| Compound | Space group | Case | Method | Remark | Result | observed |
|---|---|---|---|---|---|---|
| niobium carbide (Nb7C2) | P-1 | spin-paired calculation | r²SCAN | - | energy of formation -0.37 eV per atom | - |
| europium copper selenide (Eu3Cu2Se4) | P-3m1 | - | r²SCAN | - | volume 24.3 Å³ per atom | - |
| NaMnOF2 | Cmcm | - | r2SCAN+U | - | computed band gap 1.02 eV | - |
| LaIr2Al3 intermetallic | Cmcm | - | derived from the RPA on formation and cohesion (on r2SCAN's orbitals) | - | heat of formation per weight by the RPA 0.814 kJ/g | - |
| KSr2OsTc2O9 | I4/mmm | - | HSE06 | - | largest atomic moment 1.57 μB; magnetisation 0.00 T | - |
| W4CrFePtCu | P4/nmm | - | r²SCAN | the magnetic order is undecided | largest atomic moment 3.13 μB; lead of parallel spins over the best other order -155 meV per magnetic atom | - |
| BaIn2BiSb | P-3m1 | (0001) surface | r2SCAN+rVV10 | - | surface energy 0.68 J/m² | - |
| BeO | P6222 | - | r²SCAN | - | bulk modulus 237 GPa | BeO (P63mc): bulk modulus = 224 GPa (polycrystal, 293 K) |
| CaV5O7 | P21 | - | r2SCAN+U | - | shear modulus 88 GPa; Young's modulus 227 GPa | - |
| copper iron scandium oxide (CuFeSc2O5) | Pna21 | - | r2SCAN+U | - | volume 11.5 Å³ per atom | - |
| iron rhodium beryllium silicide (Fe2Rh3Be4Si) | P4/mmm | - | r²SCAN | - | density 7.68 g/cm³; energy above competing phases 154 meV/atom; cohesive energy 4.99 eV/atom; states at Fermi level 0.33 per eV per atom | - |
| Gd3Ga5O12 | Ia-3d | - | HSE06 | - | computed least direct gap 5.17 eV | band gap = 5.66 eV (single crystal, spectroscopic ellipsometry and transmittance) |